Li7Ni2 (P-31m), on the lattice of Li7Au2
functional: PBEsol+DMFT
calculated band gap: 0.0 eV

tetragonal AuCs$_5$O$_2$Te (P4/mmm)
functional: SevenNet-l3i5 (machine-learned potential)
bulk modulus: 16 GPa

orthorhombic silver antimony telluride (Cmmm)
functional: HSE06 hybrid DFT
calculated band gap: 0.0 eV
experiment: AgSbTe2 (alloy, Fm-3m): band gap = 0.3 eV (optical reflectance)

tetragonal Fe$_2$PtNi$_3$ intermetallic (P4/mmm), (001)-plane biaxial strain: -2.4%, cell clamped out of plane
functional: PET-OMat-S (machine-learned potential)
energy relative to the unstrained cell: 19.67 meV/atom
mean in-plane stress, positive in tension: -11.53 GPa